First-principles data

aluminium in Pm-3n | EAM (force field) | volume: 16.2 Å³/atom; vs experiment: Al (Fm-3m): volume = 16.60 Å³/atom (diffraction)
InAl3Se4 in P63mc | MACE-MPA-0+D3(BJ) (machine-learned potential) | energy of formation: -0.61 eV/atom
UCd2O5 in C2/c, ε_biax = +3% in the (001) plane | PET-MAD-S 1.6 (machine-learned potential) | energy relative to the unstrained cell: 9.306 meV/atom | mean in-plane stress, positive in tension: 3.489 GPa
Hf3IrAg2Al3 in P-62m, 12 GPa | r2SCAN | density of states within about 0.2 eV of the Fermi level: 0.551 states/eV per atom
cubic antiperovskite Ca3GeO in Pm-3m | AM05 (remark: doubtful: it includes the strain energy of another functional's geometry) | energy of formation: -1.55 eV/atom
AlTe3 in Cmcm | rev-vdW-DF2 | volume: 30.6 Å³/atom
KAgGe2H6 in Pm | LDA (remark: doubtful: it relaxed to a cell whose proportions differ from the given one's by over 8%) | computed smallest direct gap: 2.030 eV
C7H4Br2O in P21/m | HSE06+D3 | lattice constant a: 4.085 Å | lattice constant b: 14.87 Å | lattice constant c: 6.153 Å | density: 2.346 g/cm³ | mean distance to the nearest neighbour: 1.259 Å | β of the conventional cell: 91.82 °
AlGaNb2O8 in Cm | LDA | computed band gap: 3.51 eV
KAuCdS2 in P2/c | PBEsol | transverse speed of sound in a polycrystal: 1.314 km/s | elastic Debye temperature: 149.4 K
RbPbRhF6 in F-43m, 2 GPa | r2SCAN (remark: doubtful) | hole mass (harmonic mean over directions): 5.239 m_e
BaSiO3 in P212121, -2.4% biaxial strain in the (100) plane | PBEsol | energy relative to the unstrained cell: 6.842 meV/atom | mean in-plane stress, positive in tension: -2.762 GPa
epsilon-iron monosilicide | LDA | volume: 10.5 Å³/atom
Hg2GeSiP4 in I-4 | SCAN+rVV10 | volume: 21.3 Å³/atom
rutile tin(IV) oxide in P42/mnm, ε_biax = -0.75% in the (100) plane | MACE-MPA-0 (machine-learned potential) | energy relative to the unstrained cell: 1.116 meV/atom | mean in-plane stress, positive in tension: -1.901 GPa
Hf3TiSe5Te3 in P3m1, +0.8% axial strain in the [1-100] direction | TASK | computed band gap: 0.00 eV